DFT results

With MS-B86bl, we obtain for TiVPtSe6 (Cm) an electronic DOS in a window of about ±0.2 eV centered on the Fermi energy of 0.243 states/eV per atom, a spin polarisation in the vicinity of the Fermi level of 51.59 % and a maximum atom-resolved spin moment of 1.403 Bohr magnetons. In experiments on C2H8FN4O4P (Cc), a = 6.657, b = 6.995, c = 16.288 Å (single crystal, 119.8 K, single-crystal X-ray diffraction, on the paper's own axes). With r2SCAN+D3(BJ), we obtain for C2H8FN4O4P (Cc, #9) (pressure: 3 GPa) an a-axis lattice constant of 6.591 Å, a unit cell dimension b of 6.520 Å, a unit-cell parameter c of 15.29 Å, a theoretical density of 2.083 g cm⁻³, a ⟨d_NN⟩ of 1.148 Å and a min. H–1NN distance of 1.007 Å. Calculations on VPt7Ge2 (I4/mmm) with MS-B86bl yield an electronic DOS in a window of about ±0.2 eV centered on the Fermi energy of 0.574 states/eV per atom, a spin polarisation in the vicinity of the Fermi level of 21.46 % and a maximum atom-resolved spin moment of 1.297 Bohr magnetons. With DFT-PBEsol, we obtain for B3 Mo1 (R-3m, #166) an electronic DOS in a window of about ±0.2 eV centered on the Fermi energy of 0.117 states/eV per atom, a Voigt–Reuss–Hill shear modulus of 230.5 GPa, a Hill Young's modulus E_H of 543.8 GPa, a C11 of 617.8 GPa, a C12 of 110.7 GPa and a C13 of 166.8 GPa. Calculations on O1 Pb1 Se2 Si1 (P212121, #19) with DFT-r2SCAN yield an electron band mass of 0.54 m_e. With DFT-r2SCAN, we obtain for Fe1 Ir2 Mo1 (P4/mmm, #123) a C13 of 233.1 GPa, a C33 of 554.4 GPa, a C44 of 241.7 GPa, a ν (Hill average) of 0.245, a longitudinal sound velocity v_l (polycrystalline) of 6.135 km s⁻¹ and an isotropic aggregate V_S of 3.567 km s⁻¹. Calculations on C2 Hg1 N2 (I-42d, #122) (+3% [110]/[001] shear strain) with optB88-vdW yield a directionally averaged hole effective mass (harmonic mean) of 2.157 m_e. With r2SCAN+D3(BJ), we obtain for N3 Nb2 Ti1 (Immm, #71) (under biaxial strain of -1.5% in the (100) plane) an electronic DOS in a window of about ±0.2 eV centered on the Fermi energy of 0.410 states/eV per atom, an E(ε) − E(0) of 8.757 meV per atom and an average in-plane normal stress (+ tensile, − compressive) of -9.405 GPa. Calculations on C4H3BrN2 (P21/c, #14) (pressure: 2 GPa) with r2SCAN+D3(BJ) yield a lowest zone-center optical phonon frequency (negative if imaginary) of 31.62 cm⁻¹. With DFT-r2SCAN, we obtain for Co4 Nb3 P4 Ta1 (Pm, #6) a min. Nb–1NN distance of 2.540 Å and a longest Nb–X distance (X = first-shell neighbor) of 2.991 Å. With rVV10, we obtain for In3 Te4 (R-3m, #166) (uniaxially strained by -0.8% along [1-100]) a volume of 32.3 Å³/atom. Calculations on Al2 S1 Se2 (Cc, #9) with MACE-MPA-0 (machine-learned potential) yield a volume of 24.8 Å³/atom.